{"formula": "Nb2LuYO8", "sg": "I-4", "xc": "WC", "remark": "doubtful", "electron band mass [m_0]": 2.19}
{"formula": "MoYN3", "sg": "Cmcm", "xc": "sX-LDA", "calculated direct band gap [eV]": 1.451}
{"formula": "GaNb4Si", "sg": "I422", "xc": "r2SCAN", "E_f [eV per atom]": -0.48}
{"formula": "Cd4SSe2Te", "sg": "Amm2", "xc": "PBEsol", "remark": "without LO-TO splitting", "highest optical phonon frequency at Γ [cm-1]": 250}
{"formula": "CdZn2STe2", "sg": "I-4m2", "case": "+3% uniaxial strain along [001], other dimensions held", "xc": "HSE06", "calculated direct band gap [eV]": 1.537, "strain energy per atom [meV/atom]": 5.248, "axial stress under uniaxial loading (tensile positive) [GPa]": 2.006}
{"formula": "Pd3Nb2", "sg": "Immm", "case": "uniaxial strain ε = +1.5% along [010]", "xc": "WC", "density of electronic states g(E) within roughly 0.2 eV on either side of the Fermi level [states/eV per atom]": 0.730}
{"formula": "Ge2As2O", "sg": "Cmc2_1", "xc": "LDA", "directionally averaged hole effective mass (harmonic mean) [m_0]": 0.368, "shear modulus (VRH average) [GPa]": 23.15, "Young's modulus (Voigt–Reuss–Hill average) [GPa]": 56.36, "ν_VRH": 0.217, "longitudinal acoustic velocity (polycrystalline average) [km s⁻¹]": 3.515}
{"formula": "Mo3Nb5", "sg": "P4/mmm", "xc": "PBEsol", "V/N [Å³/atom]": 16.6}
{"formula": "Na2V2Br5Cl", "sg": "Amm2", "xc": "HISS", "remark": "not the ground state", "calculated bandgap energy [eV]": 3.84}
{"formula": "In3GaSb3As", "sg": "Pmm2", "xc": "r2SCAN", "V/N [Å³/atom]": 31.8}
{"formula": "TiAgAl", "sg": "P63/mmc", "xc": "r2SCAN", "V/N [Å³/atom]": 16.5}
{"formula": "rhombohedral dibismuth tritelluride", "sg": "R-3m", "case": "external pressure of 1.5 GPa", "xc": "r2SCAN+D3(BJ)", "frequency of the lowest Γ-point optical mode (negative values denote imaginary frequencies) [cm-1]": 41.79, "lattice thermal conductivity at 300 K, averaged over x, y and z [W m⁻¹ K⁻¹]": 2.128, "κ_L (⊥ c, 300 K) [W m⁻¹ K⁻¹]": 2.564, "phonon thermal conductivity along the c-axis at 300 K [W m⁻¹ K⁻¹]": 1.254, "mean κ_lat of the monoisotopic crystal at T = 300 K [W m⁻¹ K⁻¹]": 2.146, "experiment": "Bi2Te3 (R-3m) at ambient pressure: thermal conductivity 1.5 W/(m K) (in the basal plane, 300 K, lattice part), thermal conductivity 1.01 W/(m K) (single crystal, along c, lattice part); Bi2Te3 (tetradymite, R-3m) at ambient pressure: thermal conductivity 3 W/(m K) (300 K)"}
{"formula": "AgCuB2O4", "sg": "C2", "xc": "rVV10", "E_f [eV per atom]": -1.56}
{"formula": "Cd3BeS4", "sg": "P-43m", "xc": "PBEsol+D3(BJ)", "V/N [Å³/atom]": 21.1}
{"formula": "Rb5NaO2Te", "sg": "P4/mmm", "xc": "PBEsol", "shear modulus (VRH average) [GPa]": 7.30, "Young's modulus (Voigt–Reuss–Hill average) [GPa]": 19.38, "elastic stiffness constant C11 [GPa]": 33.00, "elastic stiffness constant C12 [GPa]": 8.28, "elastic stiffness constant C13 [GPa]": 14.47}
{"formula": "ordered Sn0.25Si0.375Ge0.375", "sg": "Pm", "xc": "AM05", "calculated bandgap energy [eV]": 0.00}
{"formula": "BaCaNi", "sg": "P21/m", "xc": "HSE06", "V/N [Å³/atom]": 35.8}
{"formula": "monoclinic germanium monoarsenide", "xc": "rVV10", "E_f [eV per atom]": -0.03}
{"formula": "GaInSc2N4", "sg": "Pm", "case": "constrained to the Sc2InAlN4 lattice", "xc": "PBE0", "calculated bandgap energy [eV]": 3.53}
{"formula": "NbHf2C2N", "sg": "I4mm", "xc": "r2SCAN", "density of electronic states g(E) within roughly 0.2 eV on either side of the Fermi level [states/eV per atom]": 0.273, "free-carrier plasma energy averaged over all directions [eV]": 5.886, "Drude plasma frequency for light polarized in the basal plane [eV]": 6.652, "Drude plasma frequency for light polarized along c [eV]": 3.927, "bulk resistivity × MFP, directional mean [10⁻¹⁶ Ω m²]": 11.02, "ρλ perpendicular to the c-axis [10⁻¹⁶ Ω m²]": 8.999}
{"formula": "CuAl", "sg": "P6/mmm", "case": "uniaxial strain ε = -1.2% along [1-100]", "xc": "TM", "calculated bandgap energy [eV]": 0.00, "experiment": "unstrained CuAl (C2/m): band gap 0 eV (metallic, no gap)"}
{"formula": "MgCd4S4Se", "sg": "R3m", "xc": "r2SCAN+SOC", "calculated bandgap energy [eV]": 1.25}
{"formula": "AuCaP", "sg": "P6_3/mmc", "xc": "r2SCAN", "shear modulus (VRH average) [GPa]": 39.07, "Young's modulus (Voigt–Reuss–Hill average) [GPa]": 100.3, "elastic stiffness constant C11 [GPa]": 171.4, "elastic stiffness constant C12 [GPa]": 81.55, "elastic stiffness constant C13 [GPa]": 35.92, "elastic stiffness constant C33 [GPa]": 96.12}
{"formula": "Ca3AsIBr2", "sg": "P4/mmm", "xc": "r2SCAN", "E_f [eV per atom]": -2.00}
{"formula": "In3GaS2Se4", "sg": "Cm", "xc": "HSE06", "calculated bandgap energy [eV]": 2.28}
{"formula": "SrPd2Sn2", "sg": "I4/mmm", "xc": "rev-vdW-DF2", "remark": "without LO-TO splitting", "highest optical phonon frequency at Γ [cm-1]": 175}
{"formula": "RuMgO4F", "sg": "C2/m", "xc": "PBEsol", "V/N [Å³/atom]": 15.4}
{"formula": "Al4N2AsSb", "sg": "Pmm2", "xc": "r2SCAN", "calculated bandgap energy [eV]": 0.00}
{"formula": "In2Te", "sg": "R-3m", "case": "at 4 GPa", "xc": "r2SCAN", "frequency of the lowest Γ-point optical mode (negative values denote imaginary frequencies) [cm-1]": 54.97}
{"formula": "AgBiO3", "sg": "C2/m", "xc": "r2SCAN", "V/N [Å³/atom]": 15.3, "experiment": "AgBiO3 (R-3): volume 14.81 Å³/atom (diffraction)"}
{"formula": "magnesium nitride chloride", "sg": "R-3m", "xc": "PET-OMat-S+D3(BJ) (machine-learned potential)", "lattice thermal conductivity at 300 K, averaged over x, y and z [W m⁻¹ K⁻¹]": 11.03, "κ_L (⊥ c, 300 K) [W m⁻¹ K⁻¹]": 13.73, "phonon thermal conductivity along the c-axis at 300 K [W m⁻¹ K⁻¹]": 5.619, "mean κ_lat of the monoisotopic crystal at T = 300 K [W m⁻¹ K⁻¹]": 11.63}
{"formula": "Mo2SiGe3", "sg": "C2", "xc": "r2SCAN", "E_f [eV per atom]": -0.07}